We ran r2SCAN+D3(BJ) on KZn2Al2 (space group I4/mmm) (remark: doubtful: it includes the strain energy of another functional's geometry) and found that its formation enthalpy is 0.12 eV atom⁻¹.
When rhombohedral PbSnCTe (space group R3m, rhombohedral) is calculated with DFT-LDA, the formation enthalpy is 0.85 eV atom⁻¹.
When Ni2AsBr (space group P-6m2) (at 10 GPa) is calculated with MACE-MPA-0 (machine-learned potential) (remark: doubtful: it relaxed to a cell whose proportions differ from the given one's by over 8%), the atomic volume is 15.2 Å^3/atom.
We ran r2SCAN meta-GGA on monoclinic In₂AlN₃ (space group C2/m, monoclinic) and found that its volumetric mass density is 7.281 g/cm³, its mean distance to the closest neighbouring atom is 2.140 angstrom, its a-axis length is 10.04 angstrom, its length of lattice vector b is 4.491 angstrom, its c is 6.362 angstrom and its conventional-cell β is 108.2 °.
When Ruddlesden-Popper dibarium stannate (-3.6% (001) biaxial strain) is calculated with vdW-DF-C09, the lowest optical-branch frequency at the BZ center (negative for an imaginary mode) is 105.1 1/cm.
We ran r2SCAN meta-GGA on hexagonal Tl₃ClBr₂ (space group P6̄m2, hexagonal) and found that its atomic volume is 35.6 Å^3/atom.
When w-boron nitride is calculated with HSE06@PBE, the computed E_gap is 6.59 eV. In experiments on BN (phase not stated), the band gap is 6.4 eV (300 K, indirect).
When NiAs-type aluminum monophosphide ((0001) biaxial strain, ε∥ = +1%, ε⊥ = 0) is calculated with DFT-LDA, the D(E) averaged from about 0.2 eV below to about 0.2 eV above EF is 0.160 states/eV per atom, the ⟨vF⟩ is 6.185 10⁵ m/s, the E_strained − E_unstrained is 2.590 meV per atom and the average of the two in-plane principal stresses (tension taken as positive) is 2.532 GPa.
We ran HSE06@PBE on TaNbO5 (space group P2/m) (+1.5% biaxial strain in the (001) plane) and found that its computed minimum vertical band gap is 4.245 eV.
When Li3Ni2SbO6 (space group C2/m) is calculated with AM05, the magnetic moment per atom is 0.33 μB/atom.
We ran DFT (PBE) on cubic CaCdCo₄O₈ (space group F4̄3m, cubic) (+2% (001) biaxial strain) and found that its volumetric mass density is 5.609 g/cm³, its mean distance to the closest neighbouring atom is 1.970 angstrom, its shortest Co–neighbor distance in the first coordination shell is 1.931 angstrom, its first-shell Co bond distance (max.) is 1.975 angstrom and its relative change in the (001) interplanar spacing is -3.267 %.
We ran DFT (PBE) on tetragonal Fe₄Co₃Ni (space group I4/mmm, tetragonal) (+2.4% (100) biaxial strain) and found that its computed E_gap is 0.00 eV.
We ran SCAN on orthorhombic Pb₁₁Bi (space group Pmm2, orthorhombic) (+1.6% uniaxial deformation along [001]) (remark: doubtful: the k-mesh, or the interpolation on it, may be too coarse) and found that its E_strained − E_unstrained is 1.338 meV per atom and its σ (uniaxial, tension positive) is 0.836 GPa.
We ran PBE+U on hexagonal Eu₇F₁₂Cl₂ (space group P6̄, hexagonal) and found that its highest spin magnetic moment among all atomic sites is 6.740 μ_B.
When monoclinic SnPSe₃ (space group P2₁/c, monoclinic) is calculated with PET-OMAD-S (machine-learned potential), the atomic volume is 24.4 Å^3/atom. When it is measured, the volume is 25.25 Å³/atom (diffraction).
We ran r2SCAN meta-GGA on monoclinic Pb₃Nb₂O₈ (space group C2, monoclinic) and found that its volumetric mass density is 7.364 g/cm³, its mean distance to the closest neighbouring atom is 1.978 angstrom, its a-axis length is 9.931 angstrom, its length of lattice vector b is 6.417 angstrom, its c is 7.618 angstrom and its conventional-cell β is 119.7 °.